r2SCAN run on CrIr (P-6m2) finished: net spin moment = 0.00 μB per atom
r2SCAN run on Cs₃Na₂Tl₄Sn₂ (Immm) finished: net spin moment = 0.00 μB per atom
r2SCAN run on CoPdCu6 (Fm-3m) finished: net spin moment = 0.00 μB per atom
r2SCAN run on BaY₂SnSe₆ (P6̄2m) finished: net spin moment = 0.00 μB per atom
r²SCAN+rVV10 run on Cu₂MgSiTe₄ (R3̄m) finished: net spin moment = 0.00 μB per atom
r²SCAN+rVV10 run on Ta₄SnAs₅ (Cm) finished: net spin moment = 0.00 μB per atom
r2SCAN run on Sr2YAlO5 (Fmmm) finished: net spin moment = 0.00 μB per atom
r2SCAN run on Co7Ni2Al (P2/m) finished: net spin moment = 1.42 μB per atom
r²SCAN+U run on SrFe₄O₇ (P3̄1m) finished: net spin moment = 0.00 μB per atom
PBEsol run on CoPd₂Zn₃ (P4/mmm) finished: net spin moment = 0.00 μB per atom
r²SCAN+rVV10 run on ZnGa₂As₂ (R3m) finished: net spin moment = 0.00 μB per atom
r2SCAN run on SrAg₅Bi₃ (P1) finished: net spin moment = 0.00 μB per atom
r²SCAN+U run on AlRuO4 (I41md) finished: net spin moment = 0.00 μB per atom
r2SCAN run on ReFeNi2 (Pmmn) (remark: the magnetic order is undecided) finished: net spin moment = 0.97 μB per atom
r2SCAN run on LiPbNdIrO₆ (P2₁) (remark: 4f moments left out) finished: net spin moment = 0.00 μB per atom
r2SCAN run on Co₃Ge₇ (Im3̄m) finished: net spin moment = 0.00 μB per atom
r²SCAN+U run on CoFe2Sc2O7 (P63mc) finished: net spin moment = 0.00 μB per atom
r2SCAN run on V3BC2 (Cmcm) finished: net spin moment = 0.00 μB per atom
r²SCAN+rVV10 run on ScAg₃GaBi₃ (Pm) finished: net spin moment = 0.00 μB per atom
r2SCAN run on Sr₂CoSe₄ (Pc) finished: net spin moment = 0.11 μB per atom
r2SCAN run on Mo₃Al₄B₂ (P1̄) finished: net spin moment = 0.00 μB per atom
r²SCAN+U run on MnGaO2(BO3) (P21/c) finished: net spin moment = 0.00 μB per atom
r2SCAN run on KNdAg6Sc3NbO12 (P312) (remark: 4f moments left out) finished: net spin moment = 0.00 μB per atom
PBEsol run on ordered Zr₀.₅Ti₀.₅Mn₂ (F4̄3m) finished: net spin moment = 0.40 μB per atom
r2SCAN run on Hf2NbFe (P4/nmm) (remark: the magnetic order is undecided) finished: net spin moment = 0.29 μB per atom
r2SCAN run on NiScF₇ (Imma) finished: net spin moment = 0.00 μB per atom
r²SCAN+rVV10 run on RuSi₂O₇ (P1̄) (remark: the magnetic order is undecided) finished: net spin moment = 0.05 μB per atom
r2SCAN run on VF₄ (P2₁/c) finished: net spin moment = 0.00 μB per atom
PBEsol run on La₂PtGe₂ (I4₁/amd) finished: net spin moment = 0.00 μB per atom
r2SCAN run on Sc₃Ga₅O₁₂ (Ia3̄d) finished: net spin moment = 0.00 μB per atom
r²SCAN+U run on ZnCoFe₄O₈ (F4̄3m) finished: net spin moment = 1.21 μB per atom [experimental value: Co0.5Zn0.5Fe2O4 (alloy, Fd-3m): saturation moment per atom = 0.8286 μB (nanostructure, 4 K, VSM to 10 T)]
r²SCAN+rVV10 run on SiAs2Se7 (P-1) finished: net spin moment = 0.00 μB per atom